Simulation summary

compound  symmetry  system  experiment  functional  electron work function [eV]
CuAl5  -  film, in (001) orientation,, about 13 Å thick ({111} on the underlying cubic axes)  -  LDA  4.31
SiC  P63/mmc  (10-10) surface, 7.4 Å film  SiC (4H, P63mc): work function = 4.5 eV  PBEsol  6.08
hcp Y  P63/mmc  (10-11) surface, 8.2 Å film  Y (P63/mmc): work function = 3.1 eV (photoelectric measurement)  r²SCAN  3.20
Ca2InN  Cmcm, #63  (001) surface plane, 5.0 Å film  -  PBE  2.97